Calculated properties

Ag2SiS2Te in Imm2
functional: DFT-HSE06
calculated smallest valence-to-conduction band gap at the same k-point: 1.688 eV
orientationally averaged effective hole mass (harmonic average): 0.357 m_e

LiNbO2 in No. 160
functional: vdW-DF3-opt2
cell volume per atom: 10 A^3/atom
expt.: LiNbO2 (P63/mmc): volume = 9.66 Å³/atom (diffraction)

RbTlPb2Cl6 in No. 146
functional: DFT-HSE06
E_form: -1.4 eV/atom

PtTe2 in P-3m1, -0.5% uniaxial strain along [11-20]
functional: HSE12+SOC
DOS within ~0.2 eV of E_F: 0.290 states/eV per atom
average Fermi velocity: 4.854 10⁵ m/s
energy relative to the unstrained structure: 0.144 meV atom⁻¹
σ (uniaxial, tension positive): -0.516 GPa

tetragonal SiS2, under uniaxial strain of -4.5% in the [001] direction, other dimensions fixed
functional: PET-MAD-S 1.6 (machine-learned potential)
energy relative to the unstrained structure: 7.860 meV atom⁻¹
σ (uniaxial, tension positive): -2.535 GPa

Li2InGaTe4 in I-4
functional: DFT-r2SCAN
orientationally averaged effective hole mass (harmonic average): 0.413 m_e
Γ-point frequency of the computational cell's topmost phonon branch: 321.8 cm⁻¹

Cs3RbNa2P2 in P3m1
functional: DFT-HSE06
remark: doubtful: it relaxed to a cell whose proportions differ from the given one's by over 8%
calculated band-gap energy: 0.7 eV

rhombohedral KNbO3 in No. 160, ε_biax = +0.8% in the (11-20) plane
functional: DFT-PBEsol
remark: without LO-TO splitting
maximum zone-center phonon frequency (no LO-TO splitting): 574 cm⁻¹
expt.: unstrained KNbO3 (R3m): highest zone-centre phonon = 600 cm⁻¹ (A1(TO) frequency)

Ti4Ta4SiGe3 in No. 38
functional: r2SCAN-L
DOS within ~0.4 eV of E_F: 0.628 states/eV per atom

Al3InGa2As2P4 in No. 5
functional: DFT-PBEsol
orientationally averaged effective hole mass (harmonic average): 0.244 m_e
VRH shear modulus G: 42.27 GPa
polycrystalline Young's modulus (Hill): 107.3 GPa
Γ-point frequency of the computational cell's topmost phonon branch: 427.3 cm⁻¹
In2GaAsP2–Al2GaAsP2 mixing energy (I-4m2 endmembers as reference): 2.194 meV atom⁻¹
ν (Hill average): 0.269

HfTaC2 in Pmmn
functional: DFT-PBEsol
DOS within ~0.2 eV of E_F: 0.269 states/eV per atom
VRH shear modulus G: 213.5 GPa
polycrystalline Young's modulus (Hill): 516.4 GPa
ν (Hill average): 0.209
longitudinal acoustic velocity (polycrystalline average): 6.484 km/s
transverse elastic wave velocity in the polycrystal: 3.931 km/s
expt.: HfTaC2 (alloy, Fm-3m): Young's modulus = 549 GPa (95.7% dense)

Ti2PtAuIn2 in No. 187
functional: DFT-HSE06
E_form: -0.5 eV/atom